{"formula": "S2 Se2 Sn1 Zr1", "sg": "P-3m1, trigonal", "case": "temperature: 300", "xc": "r²SCAN+rVV10", "maximum over directions of the lattice thermal conductivity (LTC) at 300 K using r²SCAN with a dispersion correction [W m-1 K-1]": 11.8, "isotope-pure κph at T = 300 K, averaged over directions (BTE, r2SCAN) [W m-1 K-1]": 8.41, "four-phonon scattering fraction for heat-carrying modes at 300 K from the Boltzmann transport equation with r2SCAN [%]": 6, "r2SCAN BTE mean free path Λ50 at 50% thermal conductivity accumulation at 300 K [nm]": 55.4}
{"formula": "Dy1 O6 Pb2 Ta1", "sg": "C2/c, monoclinic", "xc": "r²SCAN, at 0 K, by one route", "Ps [μC/cm2]": 0.0}
{"formula": "Cl6 Pb2 Ra1", "sg": "P-3m1, trigonal", "xc": "r²SCAN+rVV10", "min. optical phonon freq. [cm-1]": 24, "highest vibrational frequency [cm-1]": 205}
{"formula": "F4 Li2 Mn1", "sg": "I4/mmm, tetragonal", "xc": "r²SCAN+U", "average volume per atom [Å³/atom]": 10.7}
{"formula": "Al1 C1 N1 O2", "sg": "Pmmn, orthorhombic", "xc": "r²SCAN+D4", "volumetric mass density [g cm⁻³]": 2.27}
{"formula": "Ga1 Ti2", "sg": "P63/mmc, hexagonal", "xc": "DFT-r2SCAN", "formation energy per atom [eV atom⁻¹]": -0.45, "experimental value": "formation enthalpy = -117 kJ/mol, or -0.4042 eV/atom (powder, 298 K, direct synthesis calorimetry)"}
{"formula": "Mg2ScNbO6", "sg": "R3", "xc": "DFT-PBEsol", "formation energy per atom [eV atom⁻¹]": -2.99}
{"formula": "O5 V2", "sg": "C2/m, monoclinic", "xc": "DFT-HSE06", "calculated smallest direct band-gap energy Eg,dir [eV]": 3.31, "experimental value": "O5 V2 (Pmmn): smallest direct gap = 2.3 eV (powder, diffuse reflectance)"}
{"formula": "CuAl2", "sg": "Pnma", "case": "wavelength: 633, thickness: 10", "xc": "DFT-r2SCAN", "minimum ħω_p over polarizations [eV]": 6.27, "reflectance at 633 nm [%]": 75, "plasmonic quality factor −ε1/ε2 at 633 nm": 0.57, "CIELAB L*": 89, "colour coordinate a*": 0.00, "CIELAB b*": 1}
{"formula": "Ag1 Hg1 I1 S1", "sg": "P212121, orthorhombic", "xc": "DFT-HSE06", "calculated E_gap [eV]": 2.47}
{"formula": "As1 P1 S3", "sg": "P1, triclinic", "xc": "r²SCAN+D4", "lowest zone-centre optical mode frequency [cm-1]": 53, "ω_max(Γ) with LO–TO splitting [cm-1]": 477}
{"formula": "Cs2 Te5", "sg": "C2/m, monoclinic", "xc": "r²SCAN+rVV10", "volumetric mass density [g cm⁻³]": 5.15, "energy above the convex hull of competing phases [meV per atom]": -16, "cohesive energy Ec [eV atom⁻¹]": 2.70}